We ran LDA on RuIr in Pm-3m, no. 221 (keeping the RuAl lattice) and found that its N(E) within ~0.2 eV of E_F is 2.078 states/eV per atom, its average Fermi velocity is 3.001 10⁵ m/s and its maximum spin magnetic moment on a single atom is 0.000 μB.

We ran LDA on HfZrCl8 in P2, no. 3 (biaxially strained by +2% in the (100) plane) and found that its strain energy is 1.965 meV per atom and its average in-plane stress (tensile positive) is 0.586 GPa.

When MoTi2VO8 in Cmm2, no. 35 is calculated with rSCAN (remark: doubtful: it includes the strain energy of another functional's geometry), the E_form is -2.9 eV atom⁻¹.

We ran LDA on YCuCoP2 in I-4m2, no. 119 (-4.5% uniaxial deformation along [001]) and found that its mean atomic volume is 13 Å^3/atom.

When Cd2ZnTe3 in Cc is calculated with PET-MAD-S 1.6+D3(BJ) (machine-learned potential), the mean atomic volume is 32 Å^3/atom.

When wurtzite magnesium oxide in P63mc, no. 186 is calculated with GW (G0W0 from PBE), the calculated bandgap energy is 5.5 eV. In experiments on MgO (magnesia, Fm-3m), the band gap is 7.8 eV.

When Sr3HfTi2O9 in P4/mmm, no. 123 (at 4 GPa) is calculated with PBEsol, the calculated bandgap energy is 1.7 eV.

We ran PBEsol on PtFe in Pm-3m (remark: not the ground state) and found that its mean atomic volume is 14 Å^3/atom. Experiment gives PtFe (P4/mmm) a volume of 13.70 Å³/atom (diffraction).